First-principles data

Heusler MnRh2Ge (Fm-3m, No. 225) | PBE | magnetic moment: 1.19 μB per atom; vs experimental value: saturation moment per atom = 1.155 μB (saturation magnetisation)
rock-salt EuO, uniaxial strain ∥ [111]: +1%, transverse dimensions constant | PBE+U | magnetic moment: 3.50 μB per atom; vs experimental value: unstrained EuO (NaCl type, Fm-3m): saturation moment per atom = 3.4 μB (0 K)
FeNi (R-3m) | PBEsol | magnetic moment: 1.62 μB per atom; vs experimental value: FeNi (alloy, Fm-3m): saturation moment per atom = 1.64 μB (magnetic induction)
Ni4HCl (P2/m, No. 10) | r²SCAN | magnetic moment: 0.43 μB per atom
PbFePO5 (C2/m, No. 12) | PBE+U | magnetic moment: 0.00 μB per atom
ScHfMn4 (F-43m, No. 216) | PBEsol | magnetic moment: 0.30 μB per atom
FeVO4 (Cmmm, No. 65) | LDA | magnetic moment: 0.26 μB per atom
Mn2P (P-62m) | WC | magnetic moment: 1.09 μB per atom